DFT results

LiSbO$_2$ (space group P4mm) was studied in DFT (LDA), where its electron effective mass equals 1.11 m0.
SnPtS$_2$Se$_2$ (space group C2/m) was studied in PBE+D3(BJ) (remark: doubtful: the gap is so narrow that the bands may be inverted), where its electron effective mass equals 0.43 m0.
elemental selenium (Se) (space group P3$_1$21) was studied in PBE+D3(BJ), where its electron effective mass equals 0.10 m0.
A freestanding sheet of rhombohedral HfZrTiS6 (space group R3, No. 146) (thickness of 2 layers) was studied in r2SCAN+D3(BJ), where its electron effective mass equals 0.59 m0.
Within DFT-PBEsol, As$_3$PNb$_4$O$_{16}$ (space group P1) (remark: doubtful) is found to have an electron effective mass of 3.28 m0.
Within DFT-r2SCAN, Sn2GeSeTe2 (space group P3m1) is found to have an electron effective mass of 0.26 m0.
Within DFT (LDA), a sheet of GaTe (space group R3m) (2 layers) is found to have an electron effective mass of 0.25 m0.
Tl$_2$Ga$_2$SeS$_3$ (space group Pma2) was studied in DFT-PBEsol, where its electron effective mass equals 0.31 m0.
MgZnGe$_2$O$_4$ (space group Pm) was studied in DFT (LDA), where its electron effective mass equals 0.39 m0.
Within DFT-PBEsol, BaSrTiPbO$_6$ (space group Cm) is found to have an electron effective mass of 0.40 m0.
CdIn$_2$Se$_2$S$_2$ (space group C2) was studied in rSCAN, where its electron effective mass equals 0.18 m0.
A nanosheet of 1T-tin(IV) selenide (space group P-3m1) (2 ML) was studied in DFT-r2SCAN, where its electron effective mass equals 0.31 m0.
Within DFT-r2SCAN, CaCu$_2$O$_2$ (space group I4$_1$/amd) is found to have an electron effective mass of 0.26 m0.
Within DFT (LDA), a sheet of r-BN (space group R3m) (4 layers) is found to have an electron effective mass of 0.48 m0.
Cd$_5$ZnSe$_3$Te$_3$ (space group Cm) was studied in DFT-r2SCAN, where its electron effective mass equals 0.10 m0.
3R-MoSe2 (space group R3m) was studied in GLLB-SC, where its electron effective mass equals 0.56 m0. In the lab, MoSe2 (1H monolayer, P63/mmc) shows an electron mass of 0.8 m_e (monolayer, temperature dependence of Shubnikov-de Haas oscillation amplitude).
Within DFT-PBEsol, Y2ScAlN4 (space group Cm) (remark: doubtful) is found to have an electron effective mass of 0.69 m0.
GaAlPSb (space group P222$_1$) was studied in revPBE, where its electron effective mass equals 0.13 m0.
Within rev-vdW-DF2, W$_2$SSe$_3$ (space group C2/m) (remark: doubtful) is found to have an electron effective mass of 0.50 m0.
Within DFT (LDA), NaLiSrGeS$_4$ (space group I-4) is found to have an electron effective mass of 0.51 m0.
Within TPSS, ZnCdGa$_4$O$_8$ (space group F-43m) is found to have an electron effective mass of 0.22 m0.
BaSrH3NO6 (space group P-6) was studied in DFT-PBE, where its electron effective mass equals 3.13 m0.
Within DFT-PBE, Mg$_3$Cd$_3$TeS$_5$ (space group P31m) is found to have an electron effective mass of 0.18 m0.
A nanosheet of α-molybdenum(IV) telluride (2 ML) was studied in rev-vdW-DF2, where its electron effective mass equals 0.54 m0.